Computed values

At the r2SCAN level, the (20-23) surface of IrFe₃ (space group P-6m2) shows a surface energy of 2.10 J/m².

At the r2SCAN level, CaN₂ (space group I4/mmm) shows a bulk modulus of 87 GPa. In experiments on it, the bulk modulus is 89 GPa (298 K, synchrotron powder XRD in a diamond-anvil cell).

According to r2SCAN+rVV10, CuGaSiSe4 (space group I-4) has a volume of 22.8 Å³ per atom.

According to diffusion Monte Carlo on cohesion (with LDA's fixed nodes), rock-salt SrSe has a cohesive energy by diffusion Monte Carlo of 4.49 eV per atom. When it is measured, the cohesive energy is 191 kcal/mol (298 K).

At the r2SCAN level, the (121) surface of GaTcSc (space group Imma) shows a work function of 3.91 eV.

According to r2SCAN+rVV10, the (312) surface of CuAsTe (space group Pnma) has a surface energy of 0.54 J/m².

According to GW (G0W0 from HSE06), Pd₂P₂O₇ (space group C2/c) has a calculated band gap of 4.28 eV.

At the r2SCAN+rVV10 level, In₅Ir (space group I4/mcm) shows a shear modulus of 27.3 GPa and a Young's modulus of 74 GPa.

According to r2SCAN, ZnBa₃O₄ (space group R-3c) has a density of 6.02 g/cm³, an energy above competing phases of 28 meV/atom and a cohesive energy of 4.86 eV/atom.

According to r2SCAN, Fe3NiSi (space group P213) has a volume of 11.6 Å³ per atom.

At the r2SCAN level, Sc₆MgSi₂Se₁₄ (space group P3) shows a volume of 21.9 Å³ per atom.

According to r2SCAN+rVV10, SnCdSbP (space group I2₁2₁2₁) has an energy of formation of -0.06 eV per atom.

According to r2SCAN+rVV10, the (311) surface of CdGd₂Se₄ (space group Fd-3m) has a surface energy of 0.73 J/m².

According to HSE06, FeO (space group C2/c) has an energy of formation of -1.53 eV per atom. In the lab, FeO (Fm-3m) shows a formation enthalpy of -63.2 kcal/mol, or -1.37 eV/atom (298 K, nominal composition, nonstoichiometric oxide).

At the r2SCAN level, Sb₃AsTe₃ (space group R-3m) shows a net moment of 0.00 μB per atom.

According to r2SCAN, the (10-11) surface of Ca₂H₃Br (space group P-3m1) has a surface energy of 0.41 J/m².

At the r2SCAN+rVV10 level, NiLiSbO₄ (space group Imma) shows a net moment of 0.00 μB per atom.

At the r2SCAN level, Sm2Ru5Ga9 (space group I4/mmm) shows a density of 9.30 g/cm³, an energy above competing phases of -24 meV/atom and a states at Fermi level of 0.20 per eV per atom.

At the r2SCAN+rVV10 level, the (0001) surface of AlGeTe₃ (space group P-31m) shows a surface energy of 0.13 J/m².

According to the RPA on the volume (on r2SCAN's orbitals), Cu₂SiTe₃ (space group Cc) has a volume by the RPA of 25.78 Å³ per atom.

At the r2SCAN level, the (301) surface of IrZr₂ (space group I4/mcm) shows a work function of 3.64 eV.

At the the RPA on formation and cohesion (on r2SCAN's orbitals) level, SrCdC₂O₆ (space group R-3) shows a cohesive energy by the RPA of 5.10 eV per atom and a formation energy by the RPA of -1.949 eV per atom.

At the r2SCAN level, Co₃FeNb₂ (space group P6₃/mmc) shows a largest atomic moment of 2.73 μB, a magnetisation of 0.00 T, a size of the spin polarisation at Fermi level of 0.00 % and a lead of parallel spins over the best other order of -7 meV per magnetic atom.

At the r2SCAN level, V₅Te₄ (space group C2/m) shows a shear modulus of 32 GPa and a Young's modulus of 80 GPa.